First-principles data

Compound, Space group, System, Theory, Volume [A^3/atom], experiment
SnSi3O8, C2, +3% strain applied along the [010] axis, GGA-PBEsol, 16.1, -
Fe3AlB, Pm-3m, -, PET-OMat-S (machine-learned potential), 11.0, -
Na2Li3VO5, C2/c, -, PBE+U, 11.5, -
Co2Ge, P63/mmc, under 16 GPa pressure, GGA-PBEsol, 10.4, -
Li2O, Fm-3m, -1% (111) biaxial strain, rigid-ion Morse (force field), 8.1, unstrained Li2O (Fm-3m): volume 8.22 Å³/atom (diffraction)
Ti4C3, R3m, -, GGA-PBEsol, 11.3, -
HfTi2Ta3N6, Pmm2, -0.75% strain applied along the [001] axis, GGA-PBE, 10.6, -
InAlP2, R3m, -, r²SCAN, 23.1, -
Ga2AlAs2Sb, Imm2, -, GGA-PBEsol, 24.7, -
Ru2CoNi, P-6m2, -, GGA-PBEsol, 11.9, -
KLaSn2O6, P4/mmm, +1.6% (001) biaxial strain, GGA-PBEsol, 13.7, -
Li5BiO, F-43m, under 4 GPa pressure, PBE+D3(BJ)+SOC, 14.7, -
InGa2Al3Sb6, Pm, -, r²SCAN, 30.2, -
Cd3SnSe3Te, P3m1, -, GGA-PBEsol, 31.3, -
tetragonal SrTiO3, I4/mcm, -0.75% (001) biaxial strain, PET-OMat-S (machine-learned potential), 12.1, unstrained SrTiO3 (I4/mcm): volume 11.84 Å³/atom (diffraction)
PtSTe, P3m1, at 1 GPa, r2SCAN+D3(BJ), 20.4, -